Simulation summary

1. Ta3Nb4Co6 (space group R-3m): MACE-MPA-0 (machine-learned potential) lowest optical phonon at the zone centre (negative if imaginary) 71.32 cm⁻¹
2. LiH3O2 (space group C2/m): rev-vdW-DF2 mean electron effective mass 0.56 m_e
3. YCuS2 (space group C2/m): DD-r²SCANH calculated smallest direct gap 2.734 eV
4. wurtzite GaAs (space group P63mc), under biaxial strain of +3% in the (11-20) plane: HSE strain normal to the (11-20) plane -1.306 %
5. La2MnCo3P4 (space group P-4m2): PBEsol+DMFT largest lasting moment of a d shell in the paramagnet 0.939 μB, largest instantaneous moment of a d shell 2.182 μB, mass enhancement of the quasiparticles 1.498
6. L12 Pt3In, -1.6% strain applied along the [110] axis: r²SCAN volume 16.1 Å³/atom; vs observed: unstrained Pt3In (Pm-3m): volume = 15.86 Å³/atom (diffraction)
7. BaP2O4H4 (space group Ccce): evGW0@r²SCAN calculated smallest direct gap 8.195 eV
8. Ge2N2O (space group Cmc21): mBJ (remark: doubtful) hole mass (harmonic mean over directions) 1.769 m_e
9. L12 PtNi3 (space group Pm-3m), +3% uniaxial strain along [110]: optPBE-vdW net magnetic moment 0.60 μB/atom; vs observed: unstrained PtNi3 (Cu3Au type (L1_2), ordered, Pm-3m): saturation moment per atom = 0.38 μB (annealed, ordered; extrapolated to 0 K)
10. HfSn2TiS8 (space group C2/m): r²SCANh calculated band gap 1.04 eV
11. ZrPt2S2Se4 (space group P-3m1): rev-vdW-DF2 formation energy -0.81 eV/atom
12. PbAg2GeS3Se (space group P21): HSE mean distance from the Pb site to its 8 nearest neighbours 3.297 Å
13. FeIr3 (space group Pm-3m): PBEsol+DMFT (remark: not the ground state) largest lasting moment of a d shell in the paramagnet 0.763 μB, largest instantaneous moment of a d shell 2.022 μB, mass enhancement of the quasiparticles 1.379
14. Ba3Mg3In2Ga (space group P-62m), under biaxial strain of +3% in the (11-20) plane: SevenNet-0 (machine-learned potential) volume 33.7 Å³/atom
15. matlockite-type BiOBr: HSE06+D3 volume 21.5 Å³/atom; vs observed: volume = 20.64 Å³/atom (diffraction)
16. Ba4PtNi (space group C2/m): PET-OMat-S (machine-learned potential) shear modulus (Hill average) 6.82 GPa, Young's modulus (Hill average) 17.25 GPa, Poisson's ratio (Hill average) 0.265, longitudinal speed of sound in a polycrystal 2.081 km/s, transverse speed of sound in a polycrystal 1.178 km/s, elastic Debye temperature 109.5 K
17. Ge2Si3C7 (space group Amm2): r²SCAN+rVV10 (remark: doubtful: the result may have an error that comes from the set-up or the analysis) longest distance from Ge to its first shell of neighbours 1.857 Å
18. PuIr2Si2 (space group P4/nmm), +2.25% strain applied along the [110] axis: HSE (remark: not the ground state) net magnetic moment 1.02 μB/atom
19. NbMo8 (space group I4/mmm): vdW-DF2 density of states within about 0.2 eV of the Fermi level 0.585 states/eV per atom
20. MnIrO4 (space group P2/m), under biaxial strain of +2% in the (100) plane: LDA density of states within about 0.2 eV of the Fermi level 0.510 states/eV per atom, spin polarisation near the Fermi level 29.71 %, largest spin moment on one atom 2.731 μB
21. MgHg4Zn3Te8 (space group P3m1): PBEsol+D3(BJ) (remark: doubtful: it includes the strain energy of another functional's geometry) formation energy -0.12 eV/atom
22. Sr4Al5Cd (space group Amm2): GGA-PBEsol bulk modulus 24 GPa
23. CaAt2 (space group P-3m1): HSE06+BSE refractive index at 589 nm with excitons 2.369
24. hexagonal-diamond Ge (space group P63/mmc): PET-MAD-S 1.6 (machine-learned potential) lowest optical phonon at the zone centre (negative if imaginary) 60.75 cm⁻¹